Calculated properties

When ordered Ge$_{0.25}$Si$_{0.75}$ in P$\bar{4}$m2, #115 (under biaxial strain of +3.6% in the (100) plane) is calculated with Tersoff (force field) (remark: without LO-TO splitting), the highest phonon wavenumber at q = 0 (without LO–TO splitting) is 495 cm^-1. Measurements on Ge0.25Si0.75 (diamond-type random alloy, Fd-3m) find a highest zone-centre phonon of 502 cm⁻¹ (film, 300 K, Raman scattering).
We ran GGA-PBE on CuZnF4 in Cmmm and found that its total magnetic moment per atom is 0.17 Bohr magnetons per atom.
We ran r2SCAN meta-GGA on copper(I) orthovanadate in I$\bar{4}$2m, #121 and found that its ρ$_{calc}$ is 5.528 g/cc, its average nearest-neighbor distance is 1.859 angstrom, its a-axis lattice constant is 4.534 angstrom, its lattice parameter c is 8.931 angstrom and its ⟨d⟩ from the Cu site to its 4 NNs is 2.027 angstrom.
We ran GGA-PBEsol on CoNi$_{2}$Fe in I$\bar{4}$m2, #119 and found that its Drude plasma frequency for light polarized along c is 5.847 eV, its directionally averaged resistivity–mean free path product is 7.049 10⁻¹⁶ Ω m², its in-plane ρ$_{0}$ × λ (⊥ c) is 7.369 10⁻¹⁶ Ω m² and its ρ$_{0λ}$ along c is 6.486 10⁻¹⁶ Ω m².
When inverse spinel magnesium orthostannate in Imma, #74 ([010]–[001] shear strain: +3%) is calculated with GGA-PBE, the strain energy is 3.176 meV atom⁻¹ and the shearing stress is 2.842 GPa.
When B2 MnPt in Pm-3m is calculated with GGA-PBEsol (remark: not the ground state), the total magnetic moment per atom is 2.20 Bohr magnetons per atom.
When lonsdaleite elemental silicon (under biaxial strain of +3.6% in the (0001) plane) is calculated with DFT-LDA, the calculated direct gap E$_{g}$,dir is 0.349 eV. Measurements on unstrained Si (Fd-3m) find a smallest direct gap of 3.48 eV.
We ran GGA-PBEsol on Fe2P-type Pt2Ge in P-62m (+1.5% uniaxial strain along [1-100]) and found that its volume is 15.2 Å³ per atom.
We ran r2SCAN meta-GGA on SrNi$_{2}$As$_{2}$ in I4/mmm, #139 (under biaxial strain of +3% in the (001) plane) (remark: without LO-TO splitting) and found that its highest phonon wavenumber at q = 0 (without LO–TO splitting) is 216 cm^-1.
When ordered Hf$_{0.5}$Zr$_{0.5}$Se$_{2}$ in Pmmn, #59 is calculated with HSE06@PBE, the calculated energy gap is 1.15 eV.
We ran GGA-PBEsol on Ba$_{2}$LaTaO$_{6}$ in P4/mmm, #123 and found that its heat of formation is -2.90 eV atom⁻¹.
We ran vdW-DF-C09 on PbCdSSe in R3m (at 4 GPa) and found that its hole effective mass m$_{h}$* harmonically averaged over directions is 0.404 m_0.
We ran r2SCAN meta-GGA on PbMoS4 in Cmmm and found that its total magnetic moment per atom is 0.08 Bohr magnetons per atom.
When ReW3S6Se2 in #156 is calculated with GFN1-xTB (tight binding) (remark: doubtful: it relaxed to a cell whose proportions differ from the given one's by over 8%), the compression modulus is 54 GPa.
When Ge$_{2}$Si in I$\bar{4}$m2, #119 (under biaxial strain of +2% in the (001) plane) is calculated with GFN1-xTB (tight binding), the lowest optical-branch frequency at the BZ center (negative for an imaginary mode) is 71.95 cm^-1.
We ran PBE+D3(BJ) on HfSSe in P3m1, #156 (uniaxial strain ε = +0.75% along [1$\bar{1}$00]) and found that its volume is 23.0 Å³ per atom.
We ran GGA-PBEsol on zinc-blende ZnSe in F-43m (remark: without LO-TO splitting) and found that its highest phonon wavenumber at q = 0 (without LO–TO splitting) is 210 cm^-1. Experimentally, it has a highest zone-centre phonon of 207 cm⁻¹ (zincblende, Raman scattering).
We ran GGA-PBEsol on Ca$_{2}$ZnN$_{2}$ in I4/mmm, #139 and found that its ρ$_{calc}$ is 3.670 g/cc, its average nearest-neighbor distance is 2.044 angstrom, its a-axis lattice constant is 3.550 angstrom, its lattice parameter c is 12.46 angstrom and its ⟨d⟩ from the Ca site to its 5 NNs is 2.490 angstrom. In the lab, it shows a = 3.583, c = 12.658 Å (powder X-ray diffraction).
We ran GGA-PBE on Y$_{2}$TaNbO$_{8}$ in P2, #3 (P = 4 GPa) and found that its a-axis lattice constant is 5.111 angstrom, its b-axis lattice constant is 5.424 angstrom, its lattice parameter c is 5.303 angstrom, its ρ$_{calc}$ is 6.587 g/cc, its average nearest-neighbor distance is 1.977 angstrom and its shortest bond length from O to its first coordination sphere is 1.858 angstrom.
When ordered AlP$_{0.5}$Sb$_{0.5}$ in P$\bar{4}$m2, #115 ([110]–[001] shear strain: +2.4%) is calculated with PET-OMAD-S (machine-learned potential), the strain energy is 1.826 meV atom⁻¹ and the shearing stress is 1.002 GPa.
When Sm2Co18Si4C3 in C2/m is calculated with GGA-PBE, the heat of formation is -0.28 eV atom⁻¹.
We ran LDA (VWN) on ZrSeTe in P3m1, #156 (keeping the PtSeTe lattice) and found that its average Fermi velocity is 4.124 10⁵ m/s.
We ran r2SCAN meta-GGA on NaWOH3 in P-1 and found that its density of electronic states g(E) within roughly 0.4 eV on either side of the Fermi level is 0.258 states/eV per atom.
We ran MS2 on D022-TiGa3 in I4/mmm (remark: doubtful: it includes the strain energy of another functional's geometry) and found that its heat of formation is -0.46 eV atom⁻¹.